First-principles data

ZnCdMg2O4 in Pm, +1.6% biaxial strain in the (001) plane, other dimensions held / HSE06@PBE / theoretical band gap 2.71 eV
ZrSSe, two-dimensional crystal, +1% biaxial strain in its plane / HSE06 / theoretical band gap 1.48 eV
MgCdSSe in P3m1 / RPBE / theoretical band gap 1.46 eV
SnBiSbTe4, sheet / HSEsol / theoretical band gap 0.93 eV
KBiS2 in R-3m / PBEsol / theoretical band gap 1.35 eV [lab value: band gap 1.55 eV (powder, diffuse reflectance)]
cubic spinel In2ZnO4, +1% biaxial strain in the (001) plane / HSE06@PBE / theoretical band gap 2.57 eV
Li4NBr in P-43m / HSE06 / theoretical band gap 1.44 eV
MnNi6O8 in R-3m / PBEsol / theoretical band gap 0.75 eV